Computed values

ordered Mg0.2Zn0.8O in Cm, #8 (-1% biaxial strain in the (100) plane) was studied in AM05, where its calculated smallest direct gap equals 1.211 eV. As measured, Mg0.2Zn0.8O (alloy, Fm-3m) has a smallest direct gap of 4.73 eV (film, abstract says band gap). Cs2SnI6 in Fm-3m (-0.5% biaxial strain in the (110) plane) was studied in HSE06@PBE, where its calculated smallest direct gap equals 0.934 eV. Within HSEsol, SrPbTi2O6 in Pmm2, #25 is found to have a calculated smallest direct gap of 4.213 eV. Within DFT (PBEsol), Ga2AlP3 in P3m1 (on the lattice of Ga2AlAs3) is found to have a calculated smallest direct gap of 1.091 eV.